First-principles data

According to SevenNet-l3i5+D3(BJ) (machine-learned potential), tetragonal SnTiO3 in P4mm has a formation energy of -2.3 eV per atom.
According to r2SCAN, K2SBr3F3 in Fmm2, #42 has a median energy of the optical transitions of 4.371 eV.
As measured, Au2BaP4 (Fddd) has a = 6.517, b = 8.867, c = 21.844 Å (293 K, diffraction, on the paper's own axes). According to HSE06, Au2BaP4 in Fddd, #70 (2 GPa) has a lattice constant a of 6.439 Å, a lattice constant b of 8.885 Å, a lattice constant c of 21.71 Å, a density of 7.007 g/cm³, a mean distance to the nearest neighbour of 2.396 Å and a shortest distance from P to its first shell of neighbours of 2.189 Å.
According to rev-vdW-DF2, Mo2NbSe4Te2 in P3m1, #156 has a net magnetic moment of 0.1 μB per atom.
Experiment gives IrCr3 (Pm-3n) a volume of 12.85 Å³/atom (diffraction). At the PBEsol level, IrCr3 in Pm-3n, #223 shows a volume of 12 Å³ per atom.
At the revTPSS level, Mg2HgS2Te in P3m1, #156 shows a formation energy of -0.9 eV per atom.
At the DD-RSH-CAM level, InPbAsSe in R3m, #160 shows a calculated smallest direct gap of 1.363 eV.
According to r²SCAN+D3(BJ), PICl6 in P-421m, #113 (2 GPa) has a volume of 27 Å³ per atom.
At the rev-vdW-DF2 level, InWOBr4 in C2/m, #12 (-4.5% isotropic strain within the (100) plane) shows a lattice constant a of 13.23 Å, a lattice constant b of 3.637 Å, a lattice constant c of 7.367 Å, a density of 6.198 g/cm³, a mean distance to the nearest neighbour of 2.422 Å and a shortest distance from W to its first shell of neighbours of 1.818 Å.
According to SevenNet-l3i5 (machine-learned potential), BiSr2CsO5 in Immm, #71 has a formation energy of -1.9 eV per atom.
At the r2SCAN level, CoAl3 in Immm, #71 shows a volume of 15 Å³ per atom.
At the N12 level, Si3O4 in P21/c shows a calculated smallest direct gap of 0.810 eV.